DFT results

According to DFT-HSE06, orthorhombic HfNb₂O₈W (Cmmm) has a V/N of 11.8 A^3/atom.
At the r2SCAN-L level, Co3Ni2 (P-3m1) shows a calculated bandgap energy of 0.00 eV.
At the DFT-r2SCAN level, rhombohedral ordered In₀.₇₅Al₀.₂₅P (R3̄m) shows an a-axis length of 3.808 Å, a unit cell dimension c of 37.39 Å, a crystal density of 5.256 g/cm³ and an average nearest-neighbor distance of 2.668 Å.
According to DFT-r2SCAN, monoclinic AsCsH (C2/m) has a B_0 of 11 GPa.
At the DFT-HSE06 level, monoclinic La₆PSb₃Se₂ (C2/m) shows a heat of formation of -1.81 eV atom⁻¹.
According to r2SCAN+D3(BJ), 4Hb-Se₂Ta (P6₃/mmc) (under biaxial strain of +2.4% in the (101̄0) plane) has a density of states within about 0.4 eV of the Fermi energy of 0.542 states/eV per atom, a strain energy of 7.613 meV per atom and a mean biaxial stress (tension positive) of 2.213 GPa.
According to DFT-HSE06, triclinic Br₂I₂Na₂Zn (P1) (lattice parameters set to Ag₂ZnBr₂I₂ values) has a calculated direct band gap of 4.412 eV.
According to DFT-PBEsol, tetragonal ordered Zn₀.₅Cd₀.₅Te (P4̄m2) (uniaxial strain ε = +3% along [110]) has a V/N of 31.2 A^3/atom.
At the DFT-HSE06 level, B2 MnPd (Pm3̄m) (remark: not the ground state) shows a V/N of 15.6 A^3/atom. Measurements on it find a volume of 15.63 Å³/atom (diffraction).
At the r2SCAN-L level, monoclinic Cr₂Nb₂Ti₃ (C2/m) (lattice parameters set to Ti₃Nb₂Mo₂ values) shows a density of states within about 0.2 eV of the Fermi energy of 1.490 states/eV per atom.
According to LDA+U, cubic Al₄CoMgO₈ (F4̄3m) has a magnetic moment per atom of 0.21 μB per atom.
At the HSEsol level, hexagonal Co₄CuPd (P6̄) (lattice parameters set to Co₄NiCu values) shows a magnetic moment per atom of 1.34 μB per atom.